Calculated properties

Within r2SCAN+rVV10, full-Heusler Co2MnGa is found to have a density of states within about 0.2 eV of the Fermi level of 0.659 states/eV per atom, a mean Fermi velocity of 2.321 10⁵ m/s, a spin polarisation near the Fermi level of 19.30 % and a largest spin moment on one atom of 3.002 μB. When it is measured, the ordered moment is 3 μB (L21, for Mn).
orthorhombic Na2HgBr2Cl2 (space group Cmmm) was studied in DFT-LDA, where its electron effective mass equals 0.31 electron masses.
tetragonal ordered In0.6Al0.4P (space group I-4m2) (biaxial ε∥ = +1%, (001) plane) was studied in rVV10, where its calculated smallest direct gap equals 0.975 eV. In the lab, In0.6Al0.4P (alloy, P63mc) shows a band gap of 2.23 eV (nanostructure, 300 K, photoluminescence).
Within r²SCAN, orthorhombic Hf3Pd3CuAu2In3 (space group Imm2) is found to have a formation energy of -0.55 eV per atom.
Within SOGGA, orthorhombic ZrPtCu2 (space group Cmcm) is found to have a volume of 15.0 Å³ per atom.
SiC (space group P42/mnm) was studied in B1WC, where its calculated band gap equals 2.98 eV. As measured, SiC (phase not stated) has a band gap of 3.2 eV.
tetragonal AgNi2AlO4 (space group I-42m) was studied in GGA-PBEsol (remark: doubtful: the cell is unstable against strain in DFT), where its elastic constant C11 equals 135.4 GPa, its elastic constant C12 equals 236.5 GPa, its elastic constant C13 equals 125.9 GPa, its elastic constant C33 equals 135.1 GPa and its elastic constant C44 equals 7.47 GPa.
rhombohedral BeZn3Se3Te (space group R3m) was studied in optB88-vdW (remark: doubtful: it includes the strain energy of another functional's geometry), where its formation energy equals -0.61 eV per atom.
Within r²SCAN, hexagonal MnPd5 (space group P-62m) (sheared by +6.75% between the [1-100] and [11-20] axes) (remark: not the ground state) is found to have a calculated band gap of 0.00 eV.
monoclinic Ca5VO6 (space group C2/m) was studied in MACE-MPA-0 (machine-learned potential) (remark: not the ground state; without LO-TO splitting), where its highest zone-center phonon equals 434 cm⁻¹.
monoclinic Na2LiTaSSe3 (space group Cm) was studied in r²SCAN, where its electron effective mass equals 1.69 electron masses.
orthorhombic Ni2AuCu (space group Cmmm) was studied in PET-OMat-S (machine-learned potential) (remark: without LO-TO splitting), where its highest zone-center phonon equals 260 cm⁻¹.
Within r²SCAN, tetragonal Ti2Co3NiAl6 (space group I4mm) (at a pressure of 3 GPa) is found to have a lattice constant a of 3.953 Å, a lattice constant c of 19.46 Å, a density of 5.384 g/cm³, a mean distance to the nearest neighbour of 2.497 Å, a shortest distance from Co to its first shell of neighbours of 2.430 Å and a longest distance from Co to its first shell of neighbours of 2.452 Å.
Within GGA-PBEsol, Ni4AuAl3 (space group P4/mmm) is found to have a lowest optical phonon at the zone centre (negative if imaginary) of 87.40 cm⁻¹, a resistivity from phonons at 300 K (in the basal plane) of 7.153 μΩ cm, a resistivity from phonons at 300 K (along c) of 10.14 μΩ cm, an electron-phonon coupling constant λ of 0.252 and an electrons' mean free path at 300 K of 12.77 nm.
Co2NiAl2 (space group R3m) was studied in GGA-PBEsol, where its transverse speed of sound in a polycrystal equals 3.414 km/s and its elastic Debye temperature equals 505.8 K.
rhombohedral ordered MgS0.5Te0.5 (space group R3m) was studied in HSE (remark: doubtful: it includes the strain energy of another functional's geometry), where its energy relative to the P3m1 structure equals 7.48 meV/atom.
tetragonal Ag2ScInS4 (space group I-4) was studied in GGA-PBEsol, where its longitudinal speed of sound in a polycrystal equals 4.229 km/s, its transverse speed of sound in a polycrystal equals 1.608 km/s and its elastic Debye temperature equals 189.6 K.
Zr2AlN (space group R-3m) was studied in PET-OMAD-S (machine-learned potential), where its elastic constant C44 equals 76.55 GPa, its Poisson's ratio (Hill average) equals 0.261, its longitudinal speed of sound in a polycrystal equals 6.318 km/s, its transverse speed of sound in a polycrystal equals 3.594 km/s and its elastic Debye temperature equals 471.2 K.
tetragonal Y2PdAg (space group P4/mmm) (biaxial ε∥ = -1%, (110) plane) was studied in optPBE-vdW (remark: doubtful), where its density of states within about 0.2 eV of the Fermi level equals 0.805 states/eV per atom and its mean Fermi velocity equals 4.563 10⁵ m/s.
Within PET-OMAD-S (machine-learned potential), rhombohedral ScZnAlO4 (space group R3m) is found to have an elastic constant C44 of 58.56 GPa, a Poisson's ratio (Hill average) of 0.335, a longitudinal speed of sound in a polycrystal of 7.788 km/s, a transverse speed of sound in a polycrystal of 3.878 km/s and an elastic Debye temperature of 586.7 K.
Within GGA-PBEsol, cubic Hf2Ru6C (space group Fm-3m) is found to have a density of states within about 0.2 eV of the Fermi level of 0.992 states/eV per atom, a shear modulus (Hill average) of 129.8 GPa, a Young's modulus (Hill average) of 336.6 GPa, an elastic constant C11 of 403.7 GPa, an elastic constant C12 of 211.7 GPa and an elastic constant C44 of 158.8 GPa.
BaAgAl3 (space group I4mm) (on the lattice of BaAgGa3) was studied in GGA-PBEsol, where its phonon-limited resistivity at 300 K equals 25.4 μΩ cm.
Y3HfZr2P6 (space group C2/m) was studied in vdW-DF-cx (remark: doubtful: it includes the strain energy of another functional's geometry), where its formation energy equals -1.57 eV per atom.
Within SevenNet-l3i5 (machine-learned potential), Co4Ti3Fe (space group Im-3m) is found to have a bulk modulus of 169 GPa.